Simulation summary

According to DFT-r2SCAN, the Ni-Ag compound Ni₃Ag (space group C2/m, no. 12) has a density of states within about 0.4 eV of the Fermi energy of 1.034 states/eV per atom, a spin polarization near the Fermi level of -71.68 %, an ω_max(Γ) of the simulation cell of 271.2 cm^-1 and a largest local magnetic moment (spin contribution) of 0.851 μ_B.
At the WC level, Hf3Ti2In (space group Cmmm) shows a density of states within about 0.2 eV of the Fermi energy of 1.240 states/eV per atom.
At the LAK level, cadmium tin phosphide (space group I4̄2d, no. 122) (in the CdGeP₂ lattice) shows a calculated energy gap of 1.7 eV. In experiments on unstrained CdSnP2 (chalcopyrite, I-42d), the band gap is 1.17 eV.
According to TPSS, the sodium thorium arsenide Na₂ThAs₂ (space group P3̄m1, no. 164) has a calculated energy gap of 1.3 eV.
At the PET-OMat-S (machine-learned potential) level, the rubidium lithium tungsten oxide RbLiWO₄ (space group I4̄, no. 82) (remark: without LO-TO splitting) shows a top zone-centre optical mode of 900 cm^-1.
At the DFT-PBEsol level, titanium diselenide (space group P2₁/m, no. 11) shows a cell volume per atom of 22 Å³ per atom. As measured, TiSe2 (P-3m1) has a volume of 21.60 Å³/atom (diffraction).
According to DFT-PBEsol, MgCdCuInSe₄ (space group Cm, no. 8) has a shear sound speed (polycrystalline) of 1.836 km s⁻¹ and a Θ_D (elastic) of 208.8 K.
At the DFT-PBEsol level, the indium aluminum antimonide In₂Al₅Sb₇ (space group R3m, no. 160) shows a hole conductivity effective mass (directional harmonic mean) of 0.130 m_0, a Voigt–Reuss–Hill shear modulus of 26.32 GPa, a VRH-averaged elastic modulus E of 67.22 GPa, an elastic stiffness constant C11 of 89.91 GPa and an elastic stiffness constant C12 of 32.72 GPa.
According to r2SCAN+SOC, the tantalum titanium indium boride TaTi₂InB (space group P4/mmm, no. 123) has a density of states within about 0.2 eV of the Fermi energy of 0.645 states/eV per atom.
According to rVV10, Sc2PN (space group P4/mmm) (at 1.5 GPa) (remark: without LO-TO splitting) has a top zone-centre optical mode of 440 cm^-1.
According to PET-MAD-S 1.6 (machine-learned potential), Cd₂GeSiP₄ (space group I4̄, no. 82) has an elastic stiffness constant C44 of 50.11 GPa, a Voigt-Reuss-Hill Poisson ratio ν_VRH of 0.283, a polycrystalline longitudinal elastic wave velocity v_l of 5.358 km s⁻¹, a shear sound speed (polycrystalline) of 2.945 km s⁻¹ and a Θ_D (elastic) of 349.6 K.
At the optPBE-vdW level, IGZO (space group R3m, no. 160) (+2% equibiaxial strain in (0001)) shows a calculated energy gap of 1.1 eV. In the lab, unstrained InGaZnO4 (R-3m) shows a band gap of 3.5 eV (single crystal).
At the DFT-r2SCAN level, the lutetium indium telluride LuInTe₂ (space group R3m, no. 160) (remark: doubtful: the gap is so narrow that the bands may be inverted) shows a conduction-band effective mass of 0.37 m_0.
At the PET-MAD-S 1.6 (machine-learned potential) level, SrAlF6 (space group Fm-3m) (+3.6% biaxial strain in the (001) plane) shows a cell volume per atom of 20 Å³ per atom.
According to DFT-PBEsol, AlB₃N₄ (space group P4̄3m, no. 215) has a calculated minimum direct energy gap of 3.434 eV.
At the DFT-PBEsol level, the W-Nb compound W₂Nb (space group Cmmm, no. 65) (in the W₂Re lattice) shows a density of states within about 0.2 eV of the Fermi energy of 0.427 states/eV per atom.
According to SCAN+rVV10, the Nb-Mo compound NbMo₇ (space group P4/mmm, no. 123) has a density of states within about 0.2 eV of the Fermi energy of 0.493 states/eV per atom.
According to DD-r2SCANH, lithium sulphide (space group Pnma, no. 62) (-1.5% equibiaxial strain in (100)) has a calculated energy gap of 5.9 eV.
At the DFT-PBEsol level, the Sc-Ag-Al-Sn compound ScAgAlSn (space group Pmmm, no. 47) shows an electrical resistivity at 300 K of 11 uOhm cm.
According to DFT-r2SCAN, SrClBr (space group R3̄m, no. 166) (+0.5% equibiaxial strain in (112̄0)) has an ε_s of 8.
At the MS0 level, Pb4CdS3Se2 (space group I4mm) shows a hole conductivity effective mass (directional harmonic mean) of 0.211 m_0.
At the r2SCAN+D3(BJ)-ATM level, SrCaYAgSe4 (space group P2/m) shows a conduction-band effective mass of 0.45 m_0.
According to PBEsol+DMFT, LaTi₂Si₂N (space group I4/mmm, no. 139) has a maximum PM-phase persistent d-shell moment of 0.348 μ_B, a max. d-shell μ_inst of 1.702 μ_B and a QP mass enhancement of 1.306.
At the DFT (LDA) level, the zirconium niobium gallium carbide ZrNbGaC (space group P6̄m2, no. 187) shows a density of states within about 0.2 eV of the Fermi energy of 0.335 states/eV per atom.
At the DFT-HSE06 level, SiSn (space group P6₃mc, no. 186) ((0001) plane strained biaxially by +2%, remaining dimensions unchanged) shows a calculated minimum direct energy gap of 0.612 eV, a strain energy of 10.70 meV per atom and a ⟨σ_∥⟩ (tension positive) of 3.023 GPa.
At the DFT-r2SCAN level, AlBAsSb (space group R3m) shows a cell volume per atom of 21 Å³ per atom.
According to DD-PBE0, PtS2Cl6 (space group P-1) (at 2 GPa) has a calculated energy gap of 3.4 eV.
According to r2SCAN-L, the copper hafnium phosphide Cu₂HfP₂ (space group P3̄m1, no. 164) (8 GPa) has a cell volume per atom of 15 Å³ per atom.
At the DFT-r2SCAN level, YSbO3 (space group R3m) shows a calculated energy gap of 4.0 eV.
At the PET-MAD-S 1.6 (machine-learned potential) level, Zr3RhGa3Ge2 (space group P-62m) shows an incompressibility of 132 GPa.
According to HISS, KBiF6 (space group P312) has a calculated energy gap of 7.1 eV.
According to optB86b-vdW, lutetium monoxide (space group P6₃/mmc, no. 194) has a density of states within about 0.2 eV of the Fermi energy of 0.294 states/eV per atom and a mean Fermi velocity ⟨v_F⟩ of 4.380 10⁵ m/s.